the Cs1 Mo2 O8 Tl3 (0001) surface (No. 164) (against: GaAs) was studied in HSE06, as a correction to r2SCAN+rVV10 (remark: the crystal distorts in a learned potential), where its IP_HSE06 equals 6.02 eV and its HSE06 electron affinity equals 1.95 eV.

zinc aluminate (ZnAl2O4) (No. 160) was studied in HSE06 hybrid DFT, where its average volume per atom equals 9.4 Å³/atom. As measured, ZnAl2O4 (Fd-3m) has a volume of 9.46 Å³/atom (diffraction).

wurtzite magnesium telluride was studied in an optimally tuned hybrid (PBE-based), where its SR exact-exchange weight from optimal tuning equals 43.1 % and its ⟨r²⟩ − ⟨r⟩² of the Wannier function used for tuning equals 2.84 Å².

the Be11 Ni1 Se12 (311) surface (No. 43) was studied in r2SCAN meta-GGA (remark: perhaps lowered by a distortion), where its surface energy equals 0.19 J m⁻².